Cd3Se2S [Cmc21], (010) surface, 11.0 Å film by DFT (PBEsol) => electron affinity χ 4.54 eV
ordered In₀.₅Ga₀.₅Se₀.₅Te₀.₅ [R3m], substitutional nitrogen on the selenium site (N(Se)), ε_biaxial = +1%, strain plane (0001) in the ordered-cell basis, doping level 1/7 by hybrid DFT (HSE06) => computed widest DOS gap near the Fermi level EF 0.554 eV, computed E_gap (HOMO-LUMO) 0.000 eV, net spin magnetization integrated over the cell 1 Bohr magnetons, largest on-site spin moment 0.121 Bohr magnetons
AgBiCl₂O [Cmcm], isolated sheet, layer count 1 by rev-vdW-DF2 => computed band gap Eg 0.92 eV
cubic CTi₂ by MACE-MPA-0 (machine-learned potential) => E_f -0.68 eV/atom
S₃SeSnTi [P3m1], substitutional phosphorus on the selenium site (P(Se)), 1/4 substitution by PBE+D3(BJ) => lattice constant a 3.562 Å, c lattice constant 11.40 Å, mean distance between the dopant and its 3 nearest neighbours 2.456 Å, change in cell volume per atom -2.329 %
GaSb-I by PBE+D3(BJ) => V/N 29.2 Å³/atom
alpha-ZrNI [Pmmn], sheet, 2 layers by PBE0@PBE => computed direct band gap 3.196 eV
Ga5AsSb4 [I-4] by DFT (PBEsol) => compression modulus 52 GPa
O₈ScTa₂V [Imm2] by SCAN => largest on-site spin moment 1.808 Bohr magnetons
LuH3O3 [P63], Ti substituting for Lu, 1 in 4 by DFT (PBEsol) => net spin magnetization integrated over the cell 0.999 Bohr magnetons, largest on-site spin moment 0.873 Bohr magnetons
AgSn₂ [Fm-3m] by rev-vdW-DF2 => N(E) within ~0.4 eV of EF 0.482 states/eV per atom
BaSrPb2 [Pm] by DFT (r2SCAN) => N(E) within ~0.4 eV of EF 0.400 states/eV per atom
Cu₃Ir [Pm-3m] by DFT (PBEsol) => enthalpy of mixing ΔH_mix with respect to pure Fm-3m iridium and Fm-3m copper 128.2 meV/atom, polycrystalline Poisson's ratio ν (Hill average) 0.363, longitudinal sound velocity vl (polycrystalline) 4.816 km/s, transverse wave speed cT in a polycrystalline solid 2.233 km/s, elastic-constant Debye temperature TD 325.9 K
Al₆TiW [P4/mmm] by DFT (LDA) => computed band gap Eg 0.00 eV
CdGeO₇SiSn [P1] by DFT (r2SCAN) (remark: doubtful: it includes the strain energy of another functional's geometry) => alloy formation enthalpy from the C2 parent compounds CdSnGe₂O₇ and CdSnSi₂O₇ 2.306 meV/atom
NNb, film with its surfaces parallel to the (11-20) planes, ca. 9 Å thick, outermost niobium exchanged for aluminum by DFT (PBE) => work function 3.43 eV
Ir₃Se₄Te₂ [Cm] by LDA (VWN) => computed band gap Eg 0.00 eV
ordered InAs₀.₅Sb₀.₅ [P3m1], (11-20) slab, film thickness 9.0 Å by revPBE+D3(BJ) => computed band gap Eg 0.92 eV [expt.: InAs0.5Sb0.5 (alloy, zinc blende, F-43m): band gap = 0.11 eV (film, 5 K, magneto-infrared transmission)]
Cu₄Pt [Immm], (001) slab, film thickness 6.6 Å by DFT (PBE) => surface energy per unit area 1.65 J/m2
CoFe, film with its surfaces parallel to the (110) planes, ca. 8 Å thick, outermost iron exchanged for platinum by rev-vdW-DF2 => net magnetization 1.66 μ_B/atom
RuNiGe2 [Pmn21] by SevenNet-l3i5 (machine-learned potential) => shear modulus (VRH average) 48.36 GPa, VRH Young's modulus 131.9 GPa, polycrystalline Poisson's ratio ν (Hill average) 0.363, longitudinal sound velocity vl (polycrystalline) 5.079 km/s, transverse wave speed cT in a polycrystalline solid 2.352 km/s, elastic-constant Debye temperature TD 323.6 K
alpha-MoSi2 [I4/mmm] by DFT (PBE) => N(E) within ~0.2 eV of EF 0.085 states/eV per atom
In [Fm-3m], (001) slab, film thickness 21.6 Å by PW91 => computed band gap Eg 0.00 eV [expt.: bulk In (I4/mmm): band gap = 0 eV (a metal, no gap)]
ordered In₀.₅Ga₀.₅AlO₃ [R3] by PBE+D3(BJ) => V/N 9.9 Å³/atom